At the PET-OMAD-S (machine-learned potential) level, a two-dimensional crystal of ordered W₀.₅Mo₀.₅Te₂ shows a formation energy of -0.1 eV per atom.
At the r2SCAN level, ZrMoN2 (space group P-6m2) (+1% biaxial strain in the (0001) plane) shows a density of states within about 0.2 eV of the Fermi level of 0.210 states/eV per atom and a mean Fermi velocity of 2.281 10⁵ m/s.
At the PBE level, Cl6 Cs2 Pb1 Sn1 (space group No. 123) shows a volume of 37 Å³ per atom.
At the PBE+D3(BJ) level, Mo2S2SeTe (space group P3m1) (remark: without LO-TO splitting) shows a highest zone-center phonon of 444 cm⁻¹.
According to PBE, B2 Fe3 Ni1 (space group No. 42) has a magnetic moment of 1.0 μB per atom.
According to LDA, Ca2 O6 Sc1 V1 (space group No. 87) has an electron effective mass of 0.90 electron masses.
At the PBEsol level, Au2PbSnTe4 (space group I-4) shows a volume of 35 Å³ per atom.
At the PET-OMat-S (machine-learned potential) level, Cu1 I6 K2 Sc1 (space group No. 225) shows a formation energy of -1.1 eV per atom.
According to LAK, ordered Hf₀.₅Zr₀.₅SiO₄ (space group No. 71) has a hole mass (harmonic mean over directions) of 1.733 m_e.
At the PBEsol level, CaCu5-type LaCo₅ (under biaxial strain of +2% in the (0001) plane) shows a volume of 14 Å³ per atom. Experiment gives unstrained LaCo5 (P6/mmm) a volume of 14.96 Å³/atom (diffraction).
At the PBEsol level, a two-dimensional crystal of Cd1 I2 (under an in-plane biaxial strain of +1.6%) shows an ionization energy of 6.4 eV.
According to CHGNet 0.3.0 (machine-learned potential), Mn2 O3 Sr1 (space group No. 65) (remark: without LO-TO splitting) has a highest zone-center phonon of 476 cm⁻¹.
According to PBE+D3(BJ), TlGaSSe (space group P3m1) (+1.5% biaxial strain in the (0001) plane) has a lattice constant a of 3.924 Å, a lattice constant c of 15.92 Å, a density of 6.025 g/cm³, a mean distance to the nearest neighbour of 2.556 Å, a shortest distance from S to its first shell of neighbours of 2.450 Å and a longest distance from S to its first shell of neighbours of 2.598 Å.
At the LDA level, AuBiF4 (space group Cmmm) shows a computed smallest direct gap of 0.292 eV.
According to HSE06, W2MoSi6 (space group C222) has a computed band gap of 0.3 eV.
At the r2SCAN level, Au1 Cu3 Sn4 (space group No. 5) (+1% biaxial strain in (001), no Poisson relaxation) shows a density of states within about 0.4 eV of the Fermi level of 0.320 states/eV per atom, an energy relative to the unstrained cell of 2.447 meV/atom and a mean in-plane stress, positive in tension of 1.902 GPa.
At the SevenNet-l3i5 (machine-learned potential) level, B4 Fe1 Mo4 Ni1 (space group No. 12) shows a volume of 10 Å³ per atom.
According to LDA, Pb1 Se1 Te1 Zn1 (space group No. 160) has a volume of 31 Å³ per atom.
According to PBE+U, Cs6Fe2O5 (space group C2/m) has a formation energy of -1.4 eV per atom.
At the PBE level, Co2 Ir1 (space group No. 156) shows a volume of 12 Å³ per atom.
At the LAK level, Rb2KVF6 (space group Fm-3m) shows a density of states within about 0.2 eV of the Fermi level of 0.757 states/eV per atom, a spin polarisation near the Fermi level of 100 % and a largest spin moment on one atom of 1.869 μB.
According to PBE, FePd6Au (space group P4/mmm) (+1% biaxial strain in the (110) plane) has a lattice constant a of 3.953 Å, a lattice constant c of 7.920 Å, a density of 11.96 g/cm³, a mean distance to the nearest neighbour of 2.740 Å, a shortest distance from Pd to its first shell of neighbours of 2.730 Å and a longest distance from Pd to its first shell of neighbours of 2.868 Å.
At the PBEsol level, Cl4 Cs6 O1 (space group No. 167) (-1.6% uniaxial deformation along [11-20]) shows a volume of 37 Å³ per atom. Measurements on unstrained Cl4 Cs6 O1 (R-3c) find a volume of 38.18 Å³/atom (diffraction).
According to SevenNet-l3i5 (machine-learned potential), ordered Ge₀.₂₅Si₀.₇₅ (space group No. 31) (under biaxial strain of +1.5% in the (010) plane) has an energy relative to the unstrained cell of 4.731 meV/atom and a mean in-plane stress, positive in tension of 2.352 GPa.